First-principles data

Calculations on cubic perovskite yttrium orthoaluminate (Pm-3m) with PBE yield an orientationally averaged effective hole mass (harmonic average) of 0.740 m_e. With LDA, we obtain for CuAgBr2 (R3m) a calculated Eg of 0.25 eV. Calculations on InAsNi2O6 (R3) with PBE (remark: doubtful: it includes the strain energy of another functional's geometry) yield a formation enthalpy of -1.07 eV atom⁻¹. With PBEsol, we obtain for orthorhombic YBa2Cu3O7 (-1% equibiaxial strain in (001)) a density of electronic states g(E) within roughly 0.4 eV on either side of the Fermi level of 0.296 states/eV per atom, an energy relative to the unstrained structure of 2.596 meV per atom and a ⟨σ∥⟩ (tension positive) of -3.280 GPa. Calculations on ScPb2NbO6 (Pmm2) with PBE yield a calculated Eg of 2.37 eV. In experiments on ScPb2NbO6 (alloy, Pm-3m), the band gap is 3.2 eV (optical absorption edge). Calculations on InAl2As2Sb (Imm2) (under uniaxial strain of -1% in the [001] direction) with PBEsol yield a volume of 26.4 Å³/atom. Calculations on ordered SrHf0.5Ti0.5O3 (P4/mcc) with PBE yield a volume of 13.1 Å³/atom. With HSE06, we obtain for ZnIn6GeN8 (P3m1) ([1-100]–[0001] shear strain: +2.25%) a calculated Eg of 0.57 eV. Calculations on ZnTiO2Cl2 (Pmm2) with MS2 (remark: doubtful: it includes the strain energy of another functional's geometry) yield a formation enthalpy of -2.01 eV atom⁻¹. With PET-OMAD-S (machine-learned potential), we obtain for Ti3PtSi4 (Pm) (+0.75% equibiaxial strain in (010)) an energy relative to the unstrained structure of 1.295 meV per atom and a ⟨σ∥⟩ (tension positive) of 1.710 GPa. With r2SCAN, we obtain for zinc-blende Si0.5Ge0.5 (F-43m) (remark: without LO-TO splitting) a highest phonon wavenumber at q = 0 (without LO–TO splitting) of 415 cm⁻¹. Experimentally, Si0.5Ge0.5 (diamond-type random alloy, Fd-3m) has a highest zone-centre phonon of 490 cm⁻¹ (film, 300 K, Raman scattering). With PET-OMat-S (machine-learned potential), we obtain for niobium phosphide (I41md) a second-order elastic constant C44 of 110.2 GPa, a Poisson's ratio from the Hill-averaged bulk and shear moduli of 0.252, a speed of sound (longitudinal, polycrystalline) of 7.123 km/s, an aggregate shear-wave velocity VS of 4.101 km/s and a Debye characteristic temperature from elastic data of 536.3 K. Measurements on it find a C44 of 109 GPa (tetragonal non-centrosymmetric, single crystal, 77 K, ultrasound pulse-echo). Calculations on Al3NSb2 (P3m1) (-3.6% equibiaxial strain in (0001)) with MACE-MPA-0 (machine-learned potential) (remark: doubtful: it relaxed to a cell whose proportions differ from the given one's by over 8%) yield an energy relative to the unstrained structure of -0.261 meV per atom and a ⟨σ∥⟩ (tension positive) of 0.635 GPa. Calculations on ScBi2FeO6 (R3) (+2% equibiaxial strain in (0001)) with PBEsol yield a cell parameter a of 5.756 angstrom, a lattice parameter c of 13.85 angstrom, a crystallographic density Dx of 7.708 g/cm^3, a nearest-neighbor distance averaged over all atoms of 2.070 angstrom, a shortest bond length from Bi to its first coordination sphere of 2.269 angstrom and a maximum first-shell Bi–neighbour separation r_max of 2.544 angstrom. With PET-OMat-S (machine-learned potential), we obtain for TiCo2Be (Fm-3m) (+2.25% equibiaxial strain in (110)) a volume of 11.2 Å³/atom. With LDA, we obtain for SiTa (I-4m2) a density of electronic states g(E) within roughly 0.2 eV on either side of the Fermi level of 0.500 states/eV per atom and a mean magnitude of the group velocity on the Fermi surface of 6.410 10⁵ m/s.